Calculated properties

NaBaHgBi [F-43m] was studied in GW (G₀W₀@r2SCAN), where its calculated energy band gap equals 1.23 eV.
Within HSE06, Ti3Ag2 [I4/mmm] is found to have an average volume per atom of 17.0 Å3/atom.
Fe2Mn [Immm] was studied in PBEsol (remark: not the ground state; doubtful), where its enthalpy of formation equals 0.01 eV/atom.
MgMnPd2 [R-3m] was studied in HSE12s, where its calculated energy band gap equals 0.00 eV.
ordered BeSe0.5S0.5 [P-4m2] was studied in LDA, where its enthalpy of formation equals -1.00 eV/atom.
NbPd6Cu [Cmmm] (Cmmm order) was studied in r2SCAN, where its average volume per atom equals 14.8 Å3/atom.
Within HSE06, Ca2TiO3F2 [P4/nmm] is found to have an average volume per atom of 12.9 Å3/atom.
C6H4BrNO [P21] was studied in r2SCAN+D3(BJ) (remark: doubtful: two programs disagree under rVV10), where its unit-cell parameter b equals 3.828 angstrom. When it is measured, a = 6.436, b = 3.837, c = 12.878 Å (single crystal, 100 K, single-crystal diffraction, on the paper's own axes).